formula & space group & case & method & remark & result & measured \\
\hline
LaScRhSi2 (100) surface & I-4m2 & 6.2 Å thick & HSE06 & - & electron work function 3.61 eV & - \\
Ti6ZnBi & P-6m2 & Pb_Bi center, 1 in every 6 substituted & r2SCAN+SOC & doubtful: the average over energy may be far from the value at the Fermi level itself, and can even change the other way & DOS near EF (about ±0.4 eV) 1.083 states/eV per atom & - \\
Ta4Nb4Co & I4/mmm & - & PET-OMat-S (machine-learned potential) & - & cell volume per atom 17.5 Å3/atom & - \\
InAl3P2As2 (010) surface & Cm & 8.0 Å thick & N12-SX & - & computed bandgap 1.97 eV & - \\
BaSr3Hf2Se8 & Pm & - & SOGGA11-X & doubtful: it includes the strain energy of another functional's geometry & E_mix (ref. Ba2HfSe4 and Sr2HfSe4, both P21/m) 13.08 meV per atom & - \\
rhombohedral NaN3 & - & - & r2SCAN & - & heat of formation -0.13 eV/atom & formation enthalpy = 21.7 kJ/mol (298.15 K) \\
Rh3Ni & Pm-3m & - & PET-OMat-S (machine-learned potential) & - & isotropic shear modulus μ (Hill approximation) 114.5 GPa; Young's modulus (Voigt–Reuss–Hill average) 294.9 GPa; C11 333.9 GPa; C12 179.5 GPa; C44 149.2 GPa; Poisson's ratio νH in the Hill approximation 0.287 & - \\
RuCo4Al5 (101) surface & P4/mmm & 11.2 Å thick & PBEsol & - & electron work function 4.18 eV & - \\
WMn2Ga (110) surface & P4/mmm & 8.4 Å thick & r2SCAN & - & DOS near EF (about ±0.2 eV) 0.649 states/eV per atom; spin polarisation near the Fermi level 6.17 %; maximum spin magnetic moment on a single atom 3.544 Bohr magnetons & - \\
In4Se3S2 & C2/m & Sb substituting for Se (5-fold site), 16.7% Sb & LDA & - & DOS near EF (about ±0.4 eV) 0.236 states/eV per atom & - \\
beta-FeB4O7 & - & Al_Fe center, 1 in every 4 substituted & r2SCAN+rVV10 & doubtful: the run may have ended in a false, metastable or unconverged electronic or spin state & maximum spin magnetic moment on a single atom 3.246 Bohr magnetons & - \\
Na2PdH4 (100) surface & I4/mmm & 13.1 Å thick & LAK & - & electron affinity (EA) 3.31 eV & - \\
MgCd5ZnTe7 & R3m & V_Te⁰ center (site 6 of 7), 42-atom simulation cell, with respect to the elemental phases & HSE06 & - & E_f 2.95 eV & - \\
YWC2 (110) surface & Pnma & 5.8 Å thick & HSE12s+SOC & doubtful: it includes the strain energy of another functional's geometry & E_surf 2.40 J/m² & - \\
CrPd3Au (110) surface & C2/c & 8.6 Å thick & r2SCAN+rVV10 & not the ground state; doubtful: it includes the strain energy of another functional's geometry & E_surf 1.86 J/m² & - \\
SrMnZrN3 & - & slab cut parallel to the (110) plane, about 9 Å thick, orientation given in the ordered crystal's axes, with lead in place of the outermost strontium & HSE06 & doubtful & ionisation energy 3.36 eV & - \\
KIO2F2 (100) surface & Pca21 & 4.1 Å thick & mBEEF & - & electron affinity (EA) 2.70 eV & - \\
Ga5AlAs5Sb & Pm & neutral F interstitial, 24-atom cell & r2SCAN & - & largest displacement magnitude among host-lattice atoms 0.462 Å & - \\
ScRhGa5 & P4/mmm & Pd_Rh center, 1 in every 4 substituted & HSE06 & - & DOS near EF (about ±0.4 eV) 0.238 states/eV per atom & - \\
low-temperature orthorhombic La2CuO4 & - & - & r2SCAN & - & a 5.312 Å; lattice constant b 13.14 Å; lattice parameter c 5.464 Å; mass per unit volume 7.060 g cm⁻³; average distance from each atom to its closest neighbor 2.148 Å; average nearest-neighbor distance around Cu (CN = 4) 1.909 Å & a = 5.37, b = 13.15, c = 5.406 Å (diffraction, on the paper's own axes), density = 7.03 g/cm³ (single crystal, annealed in N2) \\
Ca3ZnIn4N4 & I4mm & - & PET-OMAD-S (machine-learned potential) & - & heat of formation -0.34 eV/atom & - \\
Ti2ZnO (001) surface & Cmcm & 6.2 Å thick & PBEsol & - & E_surf 1.60 J/m² & - \\
kotulskite (PdTe) & P63/mmc & (10-10) surface, 14.4 Å film & r2SCAN & - & average distance from each atom to its closest neighbor 2.766 Å; vertical distance between the film's topmost and bottommost nuclei 13.05 Å; shortest nearest-neighbor distance 2.741 Å & - \\
double perovskite Cs2NaSbCl6 & Fm-3m & neutral O interstitial, 30-atom cell & PBEsol & - & computed maximum gap around the Fermi energy 2.419 eV; computed E_gap (HOMO-LUMO) 2.419 eV & - \\
IrCo5Al2 & Amm2 & Al_Co⁰ center (site 1 of 3), 32-atom simulation cell & vdW-DF2 & - & DOS near EF (about ±0.4 eV) 1.116 states/eV per atom; spin polarisation near the Fermi level -57.83 %; cell spin magnetic moment 24.15 Bohr magnetons; maximum spin magnetic moment on a single atom 1.571 Bohr magnetons & - \\
V2TaNbO8 (001) surface & Immm & 10.0 Å thick & r2SCAN & - & E_surf 0.71 J/m² & - \\
BaPbO3 & Imma & Xe_i⁰ center, 30-atom simulation cell, with respect to the elemental phases & PET-OMAD-S (machine-learned potential) & - & E_f 7.00 eV & - \\
Mg5ZnO6 & R3 & Al_Mg center (site 3 of 3), 1 in every 20 substituted & r2SCAN & - & computed maximum gap around the Fermi energy 3.407 eV; computed E_gap (HOMO-LUMO) 0.000 eV & - \\
Sc4P3Te & P63/mmc & Te_i⁰ center, 48-atom simulation cell & PBEsol & - & DOS near EF (about ±0.4 eV) 0.290 states/eV per atom & - \\
NbW7 & R-3m & Nb_W⁰ center (site 2 of 3), Nb-rich limit, 32-atom supercell & HSE06 & doubtful: it includes the strain energy of another functional's geometry & E_f -0.28 eV & - \\
Ba2Au2SnAs & P-6m2 & V_Ba⁰ center, 24-atom simulation cell, with respect to the elemental phases & r2SCAN+SOC & doubtful: it includes the strain energy of another functional's geometry & E_f 4.06 eV & - \\
Mg4NiO5 (100) surface & C2/m & 4.3 Å thick & r2SCAN+rVV10 & - & maximum spin magnetic moment on a single atom 1.212 Bohr magnetons & - \\